DFT results

[DFT-r2SCAN] zirconium carbosulfide MAX phase: lattice constant a = 3.429 Å, lattice constant c = 12.20 Å, density = 6.059 g/cm³, mean distance to the nearest neighbour = 2.418 Å, shortest distance from C to its first shell of neighbours = 2.326 Å, longest distance from C to its first shell of neighbours = 2.326 Å; vs lab value: a = 3.41, c = 12.148 Å (powder XRD), density = 6.2 g/cm³ (theoretical density from lattice parameters)